Simulation summary

intermetallic Fe2Pt3Sn in Cmmm, orthorhombic
functional: DFT (r2SCAN)
max. atomic moment: 3.19 μ_B
volume magnetization μ_0M: 0.87 T
absolute spin polarisation at the Fermi level: 35 %
energy gain of the FM state over the most stable alternative spin configuration: 31 meV per magnetic atom

CuAmO2 (copper americium oxide) in P63/mmc, hexagonal
functional: r²SCAN+U
max. atomic moment: 5.44 μ_B
volume magnetization μ_0M: 0.00 T
energy gain of the FM state over the most stable alternative spin configuration: -3 meV per magnetic atom

intermetallic NbMnFe2Co4 in I4/mmm, tetragonal
functional: DFT (r2SCAN)
max. atomic moment: 3.47 μ_B
volume magnetization μ_0M: 1.78 T
absolute spin polarisation at the Fermi level: 4 %
energy gain of the FM state over the most stable alternative spin configuration: 149 meV per magnetic atom

Ba9Mn7O21 in R-3c
functional: DFT (r2SCAN)
max. atomic moment: 4.09 μ_B
volume magnetization μ_0M: 0.00 T
energy gain of the FM state over the most stable alternative spin configuration: -98 meV per magnetic atom

ahrensite (iron orthosilicate)
functional: r²SCAN+U
max. atomic moment: 3.50 μ_B
volume magnetization μ_0M: 0.00 T
energy gain of the FM state over the most stable alternative spin configuration: -6 meV per magnetic atom
experiment: Fe2SiO4 (Pnma): ordered moment 4.41 μB (single crystal, for Fe, single-crystal neutron diffraction)

Zr5Sb3 (zirconium antimonide) in P63/mcm, hexagonal
functional: DFT (r2SCAN)
remark: the magnetic order is undecided
max. atomic moment: 0.22 μ_B
volume magnetization μ_0M: 0.09 T
absolute spin polarisation at the Fermi level: 23 %
energy gain of the FM state over the most stable alternative spin configuration: 2 meV per magnetic atom

Nb2MoO3 (niobium molybdenum oxide) in P4/mmm, tetragonal
functional: r²SCAN+U
max. atomic moment: 1.06 μ_B
volume magnetization μ_0M: 0.00 T
absolute spin polarisation at the Fermi level: 0.00 %
energy gain of the FM state over the most stable alternative spin configuration: -62 meV per magnetic atom

Mg2TaVO6 (magnesium tantalum vanadium oxide) in R3, rhombohedral
functional: r²SCAN+U
max. atomic moment: 1.51 μ_B
volume magnetization μ_0M: 0.00 T
energy gain of the FM state over the most stable alternative spin configuration: -2 meV per magnetic atom

K3SrTe in P4/nmm
functional: DFT (r2SCAN)
max. atomic moment: 0.03 μ_B
volume magnetization μ_0M: 0.02 T
absolute spin polarisation at the Fermi level: 15 %

intermetallic CaPr2Ni2 in P-6m2, hexagonal
functional: DFT (r2SCAN)
remark: 4f moments left out
max. atomic moment: 0.38 μ_B
volume magnetization μ_0M: 0.01 T
absolute spin polarisation at the Fermi level: 4 %
energy gain of the FM state over the most stable alternative spin configuration: 19 meV per magnetic atom

Cu2FeAlO4 (copper iron aluminum oxide) in P2/c, monoclinic
functional: r²SCAN+U
max. atomic moment: 3.99 μ_B
volume magnetization μ_0M: 0.00 T
energy gain of the FM state over the most stable alternative spin configuration: -9 meV per magnetic atom

Li4CoH5 (lithium cobalt hydride) in I4/m, tetragonal
functional: DFT (r2SCAN)
max. atomic moment: 1.44 μ_B
volume magnetization μ_0M: 0.00 T
energy gain of the FM state over the most stable alternative spin configuration: -154.5 meV per magnetic atom

Er2GaSi in Pmc21
functional: r²SCAN+rVV10
remark: 4f moments left out
max. atomic moment: 0.03 μ_B
volume magnetization μ_0M: 0.02 T
absolute spin polarisation at the Fermi level: 18 %

BiRu2O7 (bismuth ruthenium oxide) in I212121, orthorhombic
functional: DFT (r2SCAN)
max. atomic moment: 1.12 μ_B
volume magnetization μ_0M: 0.00 T
absolute spin polarisation at the Fermi level: 0.00 %
energy gain of the FM state over the most stable alternative spin configuration: -63 meV per magnetic atom

Cs5V2Se6 (cesium vanadium selenide) in P1, triclinic
functional: DFT (r2SCAN)
remark: the magnetic order is undecided
max. atomic moment: 1.47 μ_B
volume magnetization μ_0M: 0.00 T

Fe3Be4Zn5Si6O24 in P1, triclinic
functional: r²SCAN+U
remark: the magnetic order is undecided
max. atomic moment: 3.38 μ_B
volume magnetization μ_0M: 0.30 T
energy gain of the FM state over the most stable alternative spin configuration: 0.0 meV per magnetic atom

NiIn2O4 (nickel indium oxide) in P4122, tetragonal
functional: r²SCAN+U
max. atomic moment: 1.70 μ_B
volume magnetization μ_0M: 0.00 T
energy gain of the FM state over the most stable alternative spin configuration: -2 meV per magnetic atom

Mn2SiS4 olivine
functional: DFT (r2SCAN)
max. atomic moment: 4.34 μ_B
volume magnetization μ_0M: 0.00 T
energy gain of the FM state over the most stable alternative spin configuration: -65 meV per magnetic atom

CaV2O4 (calcium vanadium oxide) in C2221, orthorhombic
functional: r²SCAN+U
max. atomic moment: 1.47 μ_B
volume magnetization μ_0M: 0.00 T
energy gain of the FM state over the most stable alternative spin configuration: -67 meV per magnetic atom
experiment: CaV2O4 (antiferromagnetic low-temperature phase, P21/c): ordered moment 1.06 μB (for V, neutron powder diffraction)

CuMn3N4 (copper manganese nitride) in I4/mmm, tetragonal
functional: DFT (r2SCAN)
max. atomic moment: 3.22 μ_B
volume magnetization μ_0M: 0.00 T
absolute spin polarisation at the Fermi level: 0.00 %
energy gain of the FM state over the most stable alternative spin configuration: -85 meV per magnetic atom

Mn2Cu4Ga9 in P-3m1
functional: DFT (r2SCAN)
max. atomic moment: 3.02 μ_B
volume magnetization μ_0M: 0.00 T
absolute spin polarisation at the Fermi level: 0.00 %
energy gain of the FM state over the most stable alternative spin configuration: -56 meV per magnetic atom

Ba4La2Zn in I4/mmm
functional: DFT (r2SCAN)
max. atomic moment: 0.06 μ_B
volume magnetization μ_0M: 0.00 T
absolute spin polarisation at the Fermi level: 0.00 %

Ag2Zn2FeP3O12 in Cc, monoclinic
functional: DFT (PBEsol)
max. atomic moment: 3.68 μ_B
volume magnetization μ_0M: 0.00 T
energy gain of the FM state over the most stable alternative spin configuration: -31 meV per magnetic atom

Nd3WCr2B12 (neodymium tungsten chromium boride) in Cmmm, orthorhombic
functional: DFT (r2SCAN)
remark: 4f moments left out
max. atomic moment: 1.87 μ_B
volume magnetization μ_0M: 0.00 T
absolute spin polarisation at the Fermi level: 0.00 %
energy gain of the FM state over the most stable alternative spin configuration: -276 meV per magnetic atom

LiCuO2 (lithium copper oxide) in R-3m, rhombohedral
functional: r²SCAN+U+rVV10
max. atomic moment: 0.99 μ_B
volume magnetization μ_0M: 0.00 T
energy gain of the FM state over the most stable alternative spin configuration: -12 meV per magnetic atom

NiSiB2O6 in R-3, rhombohedral
functional: r²SCAN+U
remark: the magnetic order is undecided
max. atomic moment: 1.74 μ_B
volume magnetization μ_0M: 0.29 T
energy gain of the FM state over the most stable alternative spin configuration: 0.0 meV per magnetic atom

MnSc2N2 (manganese scandium nitride) in I4/mmm, tetragonal
functional: DFT (r2SCAN)
remark: the magnetic order is undecided
max. atomic moment: 2.94 μ_B
volume magnetization μ_0M: 0.00 T
absolute spin polarisation at the Fermi level: 0.00 %
energy gain of the FM state over the most stable alternative spin configuration: -1.5 meV per magnetic atom

NiTe2O5 in C2/c, monoclinic
functional: r²SCAN+U
max. atomic moment: 1.72 μ_B
volume magnetization μ_0M: 0.00 T
energy gain of the FM state over the most stable alternative spin configuration: -4 meV per magnetic atom

AgCuO2 (silver copper oxide) in P2/m, monoclinic
functional: r²SCAN+U
max. atomic moment: 0.58 μ_B
volume magnetization μ_0M: 0.00 T
absolute spin polarisation at the Fermi level: 0.00 %
energy gain of the FM state over the most stable alternative spin configuration: -13 meV per magnetic atom

intermetallic MnRuAl3 in I4mm, tetragonal
functional: DFT (r2SCAN)
max. atomic moment: 3.07 μ_B
volume magnetization μ_0M: 0.00 T
absolute spin polarisation at the Fermi level: 0.00 %
energy gain of the FM state over the most stable alternative spin configuration: -13.4 meV per magnetic atom

double perovskite lanthanum cobalt manganite in P21/c, monoclinic
functional: r²SCAN+U
max. atomic moment: 2.76 μ_B
volume magnetization μ_0M: 0.59 T
energy gain of the FM state over the most stable alternative spin configuration: 25 meV per magnetic atom
experiment: saturation moment per atom 0.568 μB (powder, 5 K, vibrating-sample magnetometry at 5 T)

G-phase Al12Mn
functional: DFT (r2SCAN)
max. atomic moment: 2.09 μ_B
volume magnetization μ_0M: 0.00 T
absolute spin polarisation at the Fermi level: 0.00 %
energy gain of the FM state over the most stable alternative spin configuration: -97 meV per magnetic atom